DFT results

Compound, Space group, System, Method, Remark, Result, expt.
TaMnPd6, P4/mmm, at 10 GPa, GGA-PBEsol, -, lattice constant a 3.833 Å; lattice constant c 7.646 Å; density 12.92 g/cm³; mean distance to the nearest neighbour 2.701 Å; shortest distance from Mn to its first shell of neighbours 2.710 Å; longest distance from Mn to its first shell of neighbours 2.715 Å, -
Pd₇Ta, "Fm-3m, cubic", -, rSCAN, doubtful: it includes the strain energy of another functional's geometry, formation energy -0.26 eV/atom, -
Ta4Pd, I4/m, at 10 GPa, r2SCAN+SOC, -, calculated band gap 0.00 eV, -
Au₂Li₂SSe, "C2/m, monoclinic", -0.5% biaxial strain in the (010) plane, r2SCAN meta-GGA, -, "energy relative to the unstrained cell 0.194 meV/atom; mean in-plane stress, positive in tension -0.210 GPa", -
Li₂S₂SeSn, "Cmc2₁, orthorhombic", -, PET-OMAD-S+D3(BJ) (machine-learned potential), -, lowest optical phonon at the zone centre (negative if imaginary) 45.93 cm⁻¹, -
Y2CuPtGa4Al8, I4/mmm, -, SevenNet-l3i5 (machine-learned potential), -, elastic constant C44 17.23 GPa; Poisson's ratio (Hill average) 0.397; longitudinal speed of sound in a polycrystal 4.799 km/s; transverse speed of sound in a polycrystal 1.984 km/s; elastic Debye temperature 253.8 K, -
La₂O₅Si, "C2/c, monoclinic", -1.5% biaxial strain in the (001) plane, HSE12s, -, calculated smallest direct gap 5.804 eV; hole mass (harmonic mean over directions) 2.113 m_e, -
BaGa₅Ru₂, "Immm, orthorhombic", +1% biaxial strain in the (001) plane, MACE-MPA-0 (machine-learned potential), -, "energy relative to the unstrained cell 1.388 meV/atom; mean in-plane stress, positive in tension 1.075 GPa", -
C₂MoSi, "P-4m2, tetragonal", at 2.5 GPa, r2SCAN meta-GGA, -, volume 11.6 Å³/atom, -
B2 BaS, -, at 3 GPa, PBEsol+D3(BJ), -, volume 24.8 Å³/atom, BaS (Fm-3m) at ambient pressure: volume 32.58 Å³/atom (diffraction)
Co3Sn2AgIn2, R3m, -, r2SCAN+rVV10, -, density of states within about 0.2 eV of the Fermi level 0.617 states/eV per atom; spin polarisation near the Fermi level -35.63 %; largest spin moment on one atom 1.348 μB, -
β-GaSe, -, +1% uniaxial strain along [0001], HSE06+D3, -, "calculated smallest direct gap 2.019 eV; median energy of the optical transitions 5.861 eV; energy relative to the unstrained cell 0.118 meV/atom; uniaxial stress, positive in tension 0.183 GPa", "unstrained GaSe (P63/mmc): smallest direct gap 1.97 eV (powder, diffuse reflectance)"